First-principles data

We ran Stillinger-Weber (force field) on tetragonal ordered Cd0.5Zn0.5Se (P-4m2) ((001)-plane biaxial strain: -1%) and found that its atomic volume is 24.8 Å³/atom.
When wurtzite SiC ((11-20)-plane biaxial strain: +2.4%) is calculated with PBEsol, the computed smallest valence-to-conduction band gap at the same k-point is 3.830 eV. When unstrained SiC (3C, F-43m) is measured, the smallest direct gap is 6.0 eV (298 K).
When rhombohedral AgGaS2 (R3m) is calculated with vdW-DF3-opt1, the atomic volume is 18.8 Å³/atom. Experimentally, AgGaS2 (I-42d) has a volume of 21.30 Å³/atom (diffraction).
We ran r2SCAN on orthorhombic Nb2MoAl (Ama2) and found that its computed band gap is 0.00 eV.
When rhombohedral BaLa2Pt3Sn3 (R32) is calculated with PET-MAD-S 1.6 (machine-learned potential), the ω_max(Γ) of the simulation cell is 180.2 cm^-1.
When tetragonal HfCrN (P4/nmm) is calculated with PBEsol (remark: without LO-TO splitting), the highest phonon wavenumber at q = 0 (without LO–TO splitting) is 573 cm^-1.
When wurtzite MgTe (P63mc) (at 1 GPa) is calculated with sX-LDA, the computed smallest valence-to-conduction band gap at the same k-point is 3.183 eV. In experiments on MgTe (β, wurtzite, P63mc) at ambient pressure, the band gap is 3.49 eV (direct).
When SrAl2C2 (P-3m1) is calculated with PBEsol, the effective mass of electrons is 0.34 m_e.